DFT results

monoclinic ordered Cd0.25Mg0.75S0.5Te0.5 in Pm by PET-MAD-S 1.6 (machine-learned potential) (remark: without LO-TO splitting) -> highest phonon wavenumber at q = 0 (without LO–TO splitting) 347 cm-1
monoclinic Ca4LaY3Zn4 in Cm by DFT (LDA) -> theoretical E_g 0.00 eV
hexagonal ZrAgGa in P63/mmc by HISS -> volume 18.3 Å^3/atom
CdSiP2 in I-42d by DFT (LDA) -> theoretical minimum direct band gap 1.237 eV [lab value: smallest direct gap = 2.65 eV (chalcopyrite, 293 K, thermoreflectance)]
orthorhombic MgPbPAs in I212121 by DFT-PBEsol -> volume 27.5 Å^3/atom
Pd6Ag2B in Fm-3m by PET-MAD-S 1.6 (machine-learned potential) -> ΔE_f -0.21 eV atom⁻¹
trigonal ordered Cd0.5Zn0.5S in P3m1 by WC -> volume 21.9 Å^3/atom
monoclinic ordered Sr0.2Ca0.8O in C2/m, biaxial ε_∥ = -1.6%, (001) plane by DFT-PBEsol -> elastic strain energy 5.514 meV atom⁻¹, direction-averaged in-plane stress σ_ip (positive for tension) -3.997 GPa
rhombohedral NaLaHfSnO6 in R3 by WC -> E_mix (ref. NaLaSn2O6 and NaLaHf2O6, both R3) -11.19 meV atom⁻¹
triclinic ordered Ge0.5SiSn0.5PbC2 in P1, ε = +1% along [001], all other strain components zero by DD-PBE0 -> theoretical E_g 0.89 eV
tetragonal HfSiSe4 in I41/amd by DFT (r2SCAN) -> ρ_calc 5.886 g/cm³, average nearest-neighbor distance ⟨d_NN⟩ 2.349 Å, cell parameter a 8.672 Å, c-axis lattice parameter 7.840 Å, first-shell ⟨d⟩ at the Se site 2.265 Å
orthorhombic silicon dioxide in Ibam by MACE-MPA-0 (machine-learned potential) -> volume 13.8 Å^3/atom [lab value: SiO2 (P3121): volume = 12.56 Å³/atom (diffraction)]
monoclinic ordered Zr0.5Ti0.5Nb2Mo3 in C2/m by DFT-PBEsol -> lowest zone-center optical phonon frequency (negative if imaginary) 129.3 cm-1
tetragonal BaNi2P2 in I4/mmm, biaxial ε_∥ = +1.2%, (001) plane by PBEsol+DMFT -> largest screened d-shell local moment in the paramagnetic phase 0.056 μB, maximum equal-time d-shell moment 1.007 μB, mass enhancement m*/m 1.183
orthorhombic BaScLiSSe2 in Cmcm, biaxially strained by +2% in the (100) plane, cell otherwise fixed by GW (G₀W₀@r2SCAN) -> theoretical E_g 2.67 eV
hexagonal titanium mononitride in P63/mmc, optimized from the NiAs prototype by DFT-PBEsol -> basal-plane resistivity due to electron-phonon scattering at room temperature 25.63 μΩ-cm, phonon-limited resistivity along the c axis at room temperature 11.83 μΩ-cm, total EPC strength λ 0.369, mean free path of electrons at room temperature 6.061 nm [lab value: TiN (NaCl type, Fm-3m): resistivity = 22 μΩ cm; TiN (rock-salt, Fm-3m): resistivity = 25 μΩ cm]
tetragonal ZrPt2Cu in I4/mmm, keeping the TiPt2Cu lattice by hybrid DFT (HSE06) -> lowest zone-center optical phonon frequency (negative if imaginary) 147.0 cm-1
NbP in R3m, on the lattice of ZrP by r2SCAN-L -> density of electronic states g(E) within roughly 0.2 eV on either side of the Fermi level 1.018 states/eV per atom, mean magnitude of the group velocity on the Fermi surface 3.177 10⁵ m/s
tetragonal CdIn2SiN4 in I-42m, P = 5 GPa by DFT (r2SCAN) -> lowest zone-center optical phonon frequency (negative if imaginary) 121.6 cm-1
SrIn2 in I41/amd by DFT-PBEsol -> ΔE_f -0.40 eV atom⁻¹
tetragonal CsIn4Br5 in I4/m by DFT (r2SCAN) -> ρ_calc 4.200 g/cm³, average nearest-neighbor distance ⟨d_NN⟩ 3.171 Å, cell parameter a 10.72 Å, c-axis lattice parameter 6.819 Å, average Br-site bond length (6 nearest neighbors) 3.403 Å
trigonal SnSi11 in P3m1 by hybrid DFT (HSE06) (remark: doubtful: it includes the strain energy of another functional's geometry) -> ΔE_f 0.08 eV atom⁻¹
orthorhombic ordered Al2Zr0.5Ti0.5O5 in Amm2 by DFT (r2SCAN) -> theoretical minimum direct band gap 3.771 eV
ZrTaB4 in P6/mmm, 1 + 1 superlattice by GAM -> product of resistivity and electron mean free path along the c direction 9.220 10⁻¹⁶ Ω m²
monoclinic CuCdAlS3 in Cm, biaxially strained by +2% in the (001) plane, cell otherwise fixed by hybrid DFT (HSE06) (remark: without LO-TO splitting) -> highest phonon wavenumber at q = 0 (without LO–TO splitting) 458 cm-1
orthorhombic Rh2CdCu3 in Cmmm, keeping the Rh2CdZn3 lattice by DFT-PBEsol -> density of electronic states g(E) within roughly 0.2 eV on either side of the Fermi level 1.091 states/eV per atom
orthorhombic ordered Rb0.5Li0.5CuBr2 in I222 by PET-OMAD-S (machine-learned potential) (remark: without LO-TO splitting) -> highest phonon wavenumber at q = 0 (without LO–TO splitting) 308 cm-1
monoclinic ordered MgScMo0.5W0.5O4 in C2/m by vdW-DF2 (remark: not the ground state; doubtful: the run may have ended in a false, metastable or unconverged electronic or spin state) -> theoretical E_g 0.00 eV
Pd2InF8 in C2/m, -0.5% uniaxial strain along [010] by HISS -> theoretical E_g 0.00 eV
orthorhombic ordered Ge0.25Si0.75 in Pmmn by GFN1-xTB (tight binding) -> volume 22.6 Å^3/atom
CaPd2Zn2 in Fmmm by DFT-PBEsol -> volume 18.2 Å^3/atom
monoclinic lead hafnate in P21/m by DFT-PBEsol -> ΔE_f -2.55 eV atom⁻¹